Calculated properties

arsenic(III) selenide (As2Se3) (C2/m), at 1.5 GPa; PET-OMAD-S+D3(BJ) (machine-learned potential); volume 20.7 Å³/atom [observed: As2Se3 (C2/m) at ambient pressure: volume 23.13 Å³/atom (diffraction)]
Fe3Se (Cmcm); PBEsol+DMFT; largest lasting moment of a d shell in the paramagnet 2.548 μB; largest instantaneous moment of a d shell 2.764 μB